Crystal	Space group	Case	Method	Result	lab value
cubic CsPbBr3	Pm-3m	-	r²SCAN	Poisson's ratio (Hill) 0.310; speed of sound (longitudinal, polycrystalline) 2.704 km/s; isotropic aggregate VS 1.418 km/s; elastic Debye temperature θD 135.8 K	-
beta-MgPd3	Pm-3m	-	PBE	Poisson's ratio (Hill) 0.362; speed of sound (longitudinal, polycrystalline) 4.475 km/s; isotropic aggregate VS 2.079 km/s; elastic Debye temperature θD 278.9 K	-
germanium-I	-	-	LDA	Poisson's ratio (Hill) 0.198; empirical Vickers hardness estimate 8.297 GPa; speed of sound (longitudinal, polycrystalline) 5.142 km/s; isotropic aggregate VS 3.155 km/s; elastic Debye temperature θD 370.9 K	Poisson's ratio 0.207 (isotropic average of measured elastic constants), microindentation hardness 800 kgf/mm² (single crystal), longitudinal speed of sound 5.32 km/s, transverse speed of sound 3.18 km/s (298 K, quasi-isotropic), Debye temperature 374 K (pure)
SnSiO4	F-43m	-	r2SCAN+D3(BJ)-ATM	Poisson's ratio (Hill) 0.404; speed of sound (longitudinal, polycrystalline) 7.538 km/s; isotropic aggregate VS 3.023 km/s; elastic Debye temperature θD 363.1 K	-
NaCl-type scandium phosphide	-	-	r²SCAN	Poisson's ratio (Hill) 0.221; speed of sound (longitudinal, polycrystalline) 7.653 km/s; isotropic aggregate VS 4.580 km/s; elastic Debye temperature θD 567.4 K	-
CsBaI3	Pm-3m, no. 221	-	PBEsol	Poisson's ratio (Hill) 0.338	-
vacancy-ordered double perovskite Rb2SeBr6	-	-	PBEsol	Poisson's ratio (Hill) 0.277; speed of sound (longitudinal, polycrystalline) 2.353 km/s; isotropic aggregate VS 1.307 km/s; elastic Debye temperature θD 136.7 K	-
NiNbMo2	Fm-3m, no. 225	using the TiNbMo2 cell parameters	r²SCAN	Poisson's ratio (Hill) 0.398	-